Calculated properties

crystal & symmetry & system & theory & V/N [Å³ per atom] & measured \\
\hline
La2O2Se & P-3m1 & -1% [0001] uniaxial strain & PBEsol & 20.1 & unstrained La2O2Se (P-3m1): volume = 20.44 Å³/atom (diffraction) \\
zinc-blende BP & F-43m & - & PBEsol & 11.6 & volume = 11.77 Å³/atom (diffraction) \\
ordered Mg0.75Zn0.25Te & P-43m & - & PBE & 33.2 & - \\
WTiMo2Te8 & Pmm2 & -0.75% uniaxial strain along [100] & rev-vdW-DF2 & 25.5 & - \\
ordered Ge0.2Si0.8 & R3m & -1.5% [11-20] uniaxial strain & Tersoff (force field) & 20.4 & - \\
GeTa & F-43m & - & RPBE & 25.7 & - \\
O6Si2Zr & C2 & +1% [100] uniaxial strain & PET-OMAD-S (machine-learned potential) & 15.7 & - \\
AlAsGaSb & Pmm2 & - & PET-OMat-S (machine-learned potential) & 26.8 & - \\
AsTaTe4 & Cmmm & at 0.5 GPa & MACE-MPA-0 (machine-learned potential) & 30.1 & - \\
CS2Ti2 & I4/mmm & +0.5% (001) biaxial strain & PBE+D3(BJ) & 16.6 & - \\
VWN2 & P-3m1 & - & PET-OMat-S (machine-learned potential) & 9.5 & - \\
ReS2Se2Sn & P3m1 & - & PBE+D3(BJ) & 20.7 & - \\